DFT results

## Cs2AgBiCl6 double perovskite (Fm-3m)
rev-vdW-DF2 results
volume per atom: 31.2 Å3/atom
experimental value: volume = 31.43 Å³/atom (293 K, diffraction)

## CsTi3Bi5 (P6/mmm)
RPBE results
volume per atom: 34.9 Å3/atom

## VGdO4 (I41/amd, #141)
HSE06+D3 results
volume per atom: 13.4 Å3/atom
experimental value: volume = 13.63 Å³/atom (diffraction)

## RbInS2 (C2/c)
DFT-PBE results
volume per atom: 31.2 Å3/atom
experimental value: volume = 29.33 Å³/atom (diffraction)

## Nb5Si3 (I4/mcm, #140)
MACE-MPA-0 (a learned potential that was trained on PBE), at its own relaxed structure and not DFT's results
volume per atom: 16.1 Å3/atom
experimental value: volume = 16.03 Å³/atom (diffraction)

## tetragonal spinel Mn3O4
r2SCAN+U, at 300 K with vibrations results
volume per atom: 11.4 Å3/atom
experimental value: volume = 11.21 Å³/atom (diffraction)

## Cs2Sb (Pnma, #62)
r2SCANh results
volume per atom: 49.4 Å3/atom
experimental value: volume = 46.27 Å³/atom (diffraction)

## SnHf2C MAX phase (P63/mmc, #194)
optB88-vdW results
volume per atom: 17.5 Å3/atom

## KOH (P21/c, #14)
BEEF-vdW results
volume per atom: 15.8 Å3/atom
experimental value: volume = 14.04 Å³/atom (diffraction)

## Sn2ZnNa2S6 (Fdd2, #43)
DFT (LDA) results
volume per atom: 23.8 Å3/atom
experimental value: volume = 25.28 Å³/atom (293 K, diffraction)

## perovskite KZnF3 (Pm-3m)
PBEsol, at 300 K with vibrations, on the crystal relaxed again in that results
volume per atom: 13.6 Å3/atom
experimental value: volume = 13.29 Å³/atom (diffraction)

## rock salt CaSe (Fm-3m, #225)
OFR2 results
volume per atom: 25.2 Å3/atom

## H4B2O4 (P21/c, #14)
r2SCAN0 results
volume per atom: 9.0 Å3/atom
experimental value: volume = 8.98 Å³/atom (273 K, diffraction)

## alpha-Ti (P63/mmc)
HSEsol results
volume per atom: 16.7 Å3/atom
experimental value: volume = 17.66 Å³/atom (diffraction)

## blue gold (In2Au)
DFT-HSE06 results
volume per atom: 23.8 Å3/atom
experimental value: volume = 22.91 Å³/atom (diffraction)

## orthorhombic BeSiN2 (Pna21)
r2SCAN+D3 results
volume per atom: 8.2 Å3/atom
experimental value: volume = 8.36 Å³/atom (diffraction)

## AlNdO3 (R-3c, #167)
PBE0 results
volume per atom: 10.6 Å3/atom
experimental value: volume = 10.69 Å³/atom (diffraction)

## iridarsenite (IrAs2)
r2SCAN-L results
volume per atom: 18.0 Å3/atom
experimental value: volume = 17.34 Å³/atom (diffraction)

## half-Heusler BiPdLa
vdW-DF-cx results
volume per atom: 26.9 Å3/atom

## baghdadite (ZrCa3Si2O9)
DFT-HSE06 results
volume per atom: 13.1 Å3/atom
experimental value: volume = 13.05 Å³/atom (diffraction)

## K3B6O10Cl (R3m)
B3LYP results
volume per atom: 13.4 Å3/atom
experimental value: volume = 12.91 Å³/atom (293 K, diffraction)

## Ag3CuS2 (I41/amd)
r2SCAN-L results
volume per atom: 18.8 Å3/atom
experimental value: volume = 18.41 Å³/atom (diffraction)

## HfMo2 (Fd-3m)
DFT-PBEsol results
volume per atom: 17.6 Å3/atom
experimental value: volume = 17.97 Å³/atom (diffraction)

## Cs2In2Te6O16 (P-1, #2)
DFT-r2SCAN results
volume per atom: 18.4 Å3/atom
experimental value: volume = 17.95 Å³/atom (298 K, diffraction)